Simulation summary

rhombohedral NbKO<sub>3</sub> [R3m]
functional: GW (G₀W₀@PBE)
computed band gap: 3.6 eV

ScKO<sub>2</sub> [R-3m], uniaxial strain ε = +1.5% along [1-100]
functional: PET-MAD-S 1.6 (machine-learned potential)
volume: 14 Å³/atom

CoTiLa<sub>2</sub>O<sub>6</sub> [Fm-3m]
functional: HSE06 hybrid DFT
remark: doubtful: a missing or small moment may come from starting with too little spin, or none
largest spin moment on one atom: 0.930 μB
lab value: CoTiLa2O6 (P21/c): ordered moment 2.88 μB (for Co, 1.5 K, neutron powder diffraction)

hexagonal K<sub>3</sub>Sb
functional: PBE0@PBE
computed band gap: 1.6 eV
lab value: band gap 1.1 eV (hexagonal, Na3As type, n-type)

NbZr<sub>2</sub>O<sub>6</sub> [P-3m1], biaxially strained by +1% in the (0001) plane
functional: DFT (PBE)
volume: 11 Å³/atom

hexagonal FeTe [P63/mmc], started as Pnma
functional: DFT (PBEsol)
computed band gap: 0.0 eV

orthorhombic CuSrO<sub>2</sub>
functional: DFT (PBE)
volume: 15 Å³/atom

HfZrO4 [P-4m2]
functional: DFT (PBE)
mean electron mass: 0.89 m_e

KNa2AsO4 [I-42m]
functional: DFT (PBEsol)
volume: 15 Å³/atom

SiO2 [P6222], +1.5% biaxial strain in the (0001) plane
functional: Tersoff (force field)
energy relative to the unstrained cell: 2.089 meV/atom
mean in-plane stress, positive in tension: 1.568 GPa

La<sub>5</sub>Sb<sub>3</sub> [P6<sub>3</sub>/mcm]
functional: PET-MAD-S 1.6 (machine-learned potential)
remark: without LO-TO splitting
top optical phonon: 131 cm-1

NbHfN<sub>2</sub> [C2/m]
functional: WC
remark: doubtful: it includes the strain energy of another functional's geometry
energy of formation: -1.8 eV/atom

Al<sub>2</sub>Sc<sub>3</sub>N<sub>5</sub> [R-3m]
functional: PET-OMat-S+D3(BJ) (machine-learned potential)
volume: 10 Å³/atom

Al<sub>6</sub>Te<sub>3</sub>SeS<sub>2</sub>, sheet
functional: DFT (PBE)
remark: doubtful
electron affinity: 3.8 eV

AlGa<sub>3</sub>N<sub>4</sub> [P3m1], uniaxial strain ε = -0.8% along [0001]
functional: PET-OMAD-S (machine-learned potential)
energy relative to the unstrained cell: 0.786 meV/atom
uniaxial stress, positive in tension: -2.739 GPa

Sb<sub>2</sub>IrCoO<sub>6</sub> [P4mm]
functional: r²SCAN+rVV10
remark: doubtful: it includes the strain energy of another functional's geometry
energy of formation: -0.9 eV/atom

LaYH6O6 [P-6]
functional: DFT (PBE)
computed smallest direct gap: 3.806 eV

Ni<sub>2</sub>PdPtSi<sub>4</sub> [Pm], biaxially strained by -0.8% in the (001) plane
functional: DFT (PBEsol)
volume: 13 Å³/atom

R8 Ge [R-3]
functional: DFT-LDA
density of states within about 0.2 eV of the Fermi level: 0.152 states/eV per atom

SnZnO2 [C2/m]
functional: r2SCAN meta-GGA
density of states within about 0.2 eV of the Fermi level: 0.109 states/eV per atom

FeAlBi2O6 [R3], -3% [0001] uniaxial strain
functional: HSEsol
remark: not the ground state
net moment: 0.5 μB/atom

NiPtCo<sub>6</sub>Fe<sub>6</sub> [P4mm], under 4 GPa pressure
functional: DFT (PBEsol)
net moment: 2.0 μB/atom

Cd3SeTe2 [P3m1]
functional: PET-OMat-S+D3(BJ) (machine-learned potential)
elastic constant C44: 10.63 GPa
Poisson's ratio (Hill average): 0.365
longitudinal speed of sound in a polycrystal: 3.224 km/s
transverse speed of sound in a polycrystal: 1.488 km/s
elastic Debye temperature: 156.2 K

Fe<sub>9</sub>Ca<sub>2</sub>Sr<sub>2</sub>O<sub>17</sub> [C2]
functional: PBE+U
net moment: 0.5 μB/atom